First-principles data

SrZn2Ge2 (I4/mmm), at 1.5 GPa; r2SCAN; computed E_g 0.00 eV [observed: SrZn2Ge2 (I4/mmm) at ambient pressure: band gap = 0 eV (metallic, no gap)]
HfTi2VO8 (Cmm2); PBE; length of lattice vector a 6.554 Å; cell length b 6.645 Å; lattice constant c 6.083 Å; crystallographic density D_x 5.681 g/cm3; mean nearest-neighbour distance 1.932 Å
InGa2As3 (Imm2), biaxially strained by +1% in the (010) plane; GFN1-xTB (tight binding); E_strained − E_unstrained 1.609 meV atom⁻¹; average in-plane stress (σ_xx + σ_yy)/2 (tensile > 0) 1.064 GPa
GaAlN2 (P3m1), -1.5% uniaxial deformation along [11-20]; LDA; length of lattice vector a 3.124 Å; lattice constant c 5.074 Å; crystallographic density D_x 4.879 g/cm3; mean nearest-neighbour distance 1.892 Å; d_min(Ga–first shell) 1.912 Å; maximum distance from Ga to its first-shell neighbors 1.942 Å